At the r²SCAN level, PuRhB4 (Cmmm, #65) shows a volume of 10 Å³/atom. At the r²SCAN level, SrMoO3 (Imma) shows a volume of 13 Å³/atom. According to HSE, Cr2(PO4)(P2O7) (Cc, #9) has a volume of 12 Å³/atom. According to HSE, Ba4Y2Fe2O11 (Pmc2_1, #26) has a volume of 16 Å³/atom. Measurements on it find a volume of 15.66 Å³/atom (diffraction).